C40 chromium disilicide, at 10 GPa; r2SCAN meta-GGA; lattice constant a 4.304 Å; c 6.236 Å; density 5.386 g/cm³; average nearest-neighbor distance 2.421 Å; shortest Si nearest-neighbour distance 2.420 Å; maximum first-shell bond length around silicon 2.488 Å [measured: CrSi2 (C40, P6222) at ambient pressure: a = 4.42, c = 6.35 Å; CrSi2 (P6222) at ambient pressure: density = 4.99 g/cm³ (298 K, X-ray density)]
Sr8IrRu3 (Pm-3m); LAK (remark: doubtful: it includes the strain energy of another functional's geometry); E_f 0.35 eV per atom
MnPt3O6 (Cmmm); MACE-MPA-0 (machine-learned potential) (remark: not the ground state); volume per atom 11.8 Å³ per atom
In2SSe2 (Imm2); r2SCAN meta-GGA; G_VRH 13.20 GPa; Hill-averaged Young's modulus 33.43 GPa; polycrystalline Poisson's ratio ν (Hill average) 0.266; longitudinal sound velocity v_l (polycrystalline) 2.936 km/s; transverse elastic wave velocity in the polycrystal 1.657 km/s
indium(II) sulfide (InS) (Pnnm); AM05 (remark: doubtful: the result may owe much to the strain of another method's geometry); computed lowest direct bandgap 1.723 eV [measured: smallest direct gap = 2.44 eV (single crystal, 300 K, optical measurements)]
KGaSe2 (C2/c), +2.4% biaxial strain in the (001) plane; r2SCAN meta-GGA; volume per atom 31.5 Å³ per atom
Mo2SSeTe2 (Pm); r2SCAN+rVV10; volume per atom 22.8 Å³ per atom
SrAlO3 (Pm-3m); WC; frequency of the lowest Γ-point optical mode (negative values denote imaginary frequencies) 208.6 cm^-1
Sc3Ir2Ni (Cmmm); r2SCAN meta-GGA; density 9.802 g/cm³; average nearest-neighbor distance 2.755 Å; lattice constant a 4.552 Å; b-axis lattice constant 13.65 Å; c 3.152 Å; ⟨d⟩ from the Ni site to its 8 NNs 2.760 Å
Bi4Te4SeS (P2/m); r2SCAN+D3(BJ) (remark: without LO-TO splitting); highest phonon wavenumber at q = 0 (without LO–TO splitting) 184 cm^-1
Au3TaSSe3 (R3m), on the lattice of Ag3TaSSe3; DFT (PBEsol); computed lowest direct bandgap 0.892 eV
Heusler Co2MnGa, +3% uniaxial strain along [111]; DFT (PBEsol) (remark: without LO-TO splitting); highest phonon wavenumber at q = 0 (without LO–TO splitting) 272 cm^-1 [measured: Co2MnGa (Fm-3m): highest zone-centre phonon = 260 cm⁻¹ (film, room-temperature infrared reflectance and transmittance)]
27R-carborundum, -1.5% uniaxial strain along [1-100]; MACE-MPA-0 (machine-learned potential); volume per atom 10.5 Å³ per atom [measured: unstrained SiC (27-layer polytype, R3m): volume = 10.34 Å³/atom (diffraction)]
Sc2MnFeAu8 (I4/mmm); PET-OMat-S (machine-learned potential); bulk elastic modulus 121 GPa
GdIr2Si2 (I4/mmm); HSE06 hybrid DFT; volume per atom 16.5 Å³ per atom
BSi2As (I-42d), +0.5% biaxial strain in the (100) plane; MACE-MPA-0 (machine-learned potential); frequency of the lowest Γ-point optical mode (negative values denote imaginary frequencies) 94.15 cm^-1
BaCaW2S8 (I-4); r2SCAN+D3(BJ); average electron effective mass 1.03 m₀
fcc aluminium, -2.4% uniaxial strain along [111]; DFT (PBEsol); N(E) within ~0.2 eV of E_F 0.379 states/eV per atom; average Fermi velocity 14.90 10⁵ m/s; Drude ħω_p (rms average over x, y and z) 12.46 eV; intraband plasma energy for polarisation parallel to the basal plane 12.63 eV; c-axis Drude plasma frequency 12.11 eV; orientationally averaged ρλ figure of merit 4.952 10⁻¹⁶ Ω m² [measured: unstrained Al (Fm-3m): plasma energy = 15.2 eV (from fit of measured dielectric function to free-electron model, optical), plasma energy = 12.5 eV (298 K, intraband Drude strength, optical), plasma energy = 14.98 eV, product of resistivity and mean free path = 7.6 10⁻¹⁶ Ω m² (single crystal, by Fuchs' model, residual resistivity against thickness)]
β-hafnium molybdate (C2/c), +2% biaxial strain in the (001) plane, other dimensions held; HSE06 hybrid DFT; frequency of the lowest Γ-point optical mode (negative values denote imaginary frequencies) 69.06 cm^-1
LaAlSeS (Pm); r2SCAN meta-GGA; ε_∞ (isotropic average) 11.10; static refractive index n(0) averaged over directions 3.331
WRu2Pd (P4/mmm); DFT (PBEsol); ρ(300 K) 11.2 uOhm cm
MgCd4Hg3Se8 (P3m1); PET-MAD-S 1.6+D3(BJ) (machine-learned potential) (remark: without LO-TO splitting); highest phonon wavenumber at q = 0 (without LO–TO splitting) 299 cm^-1
B1 magnesium selenide, -3% uniaxial strain along [111]; DFT (PBEsol); frequency of the lowest Γ-point optical mode (negative values denote imaginary frequencies) 197.2 cm^-1; ε_∞ (isotropic average) 6.636; static refractive index n(0) averaged over directions 2.576; signed birefringence (n_ε − n_ω) -0.007 [measured: unstrained MgSe (rock salt, Fm-3m): refractive index = 2.44 (at 589 nm); unstrained MgSe (rock-salt, Fm-3m): electronic permittivity = 5.95]
AsNO (Cc); GW (G0W0 from r2SCAN); computed band gap E_g 4.86 eV